| compound | symmetry | system | experimental value | theory | remark | result |
|---|---|---|---|---|---|---|
| Cu2AlBSe4 | I-4 | +3% uniaxial strain along [001], other dimensions held | - | PBEsol | - | lowest zone-centre optic mode frequency (negative when imaginary) 69.77 1/cm |
| Mn2CoGe | F-43m, No. 216 | -1% biaxial strain in the (001) plane | - | r2SCAN | doubtful: the run may have ended in a false, metastable or unconverged electronic or spin state; without LO-TO splitting | maximum zone-center phonon frequency (no LO-TO splitting) 276 1/cm |
| Gd3CoSn | Pm-3m, No. 221 | - | - | PBEsol | - | bulk modulus 56 GPa |
| strontium scandate (SrSc2O4) | Ama2, No. 40 | +0.5% biaxial strain in the (010) plane | - | r2SCAN+SOC | - | E_strain 0.261 meV/atom; mean in-plane stress σ_∥ (positive = tensile) 0.493 GPa |
| CuPdNi2 | P2/m, No. 10 | - | - | r2SCAN+rVV10 | doubtful: it includes the strain energy of another functional's geometry | ΔH_mix relative to PdNi (R-3m) and CuNi (R-3m) 15.39 meV/atom |
| Pb3CdTe3S | Pmmm, No. 47 | - | - | MN12-SX | - | computed energy band gap 0.4 eV |
| ordered Hg0.75Zn0.25Te | Pm, No. 6 | -1.2% uniaxial strain along [100] | - | r2SCAN | without LO-TO splitting | maximum zone-center phonon frequency (no LO-TO splitting) 170 1/cm |
| TiNb2CN2 | Amm2, No. 38 | - | - | HSE06 | - | mean density of states in a window of roughly ±0.2 eV centred on E_F 0.550 states/eV per atom |
| zinc blende indium antimonide | - | - | highest zone-centre phonon = 179.6 cm⁻¹ (zincblende, 300 K, polarized micro-Raman) | PBEsol | without LO-TO splitting | maximum zone-center phonon frequency (no LO-TO splitting) 173 1/cm |
| CsNa2CuO2 | I4/mmm, No. 139 | - | - | SevenNet-l3i5 (machine-learned potential) | - | lowest zone-centre optic mode frequency (negative when imaginary) 41.08 1/cm |
| ordered Ba0.75Ca0.25 | P4/mmm, No. 123 | - | - | r2SCAN | - | formation energy per atom 0.0 eV atom⁻¹ |
| HfZr2SiO8 | I-42m, No. 121 | - | - | PBEsol | - | bulk modulus 229 GPa |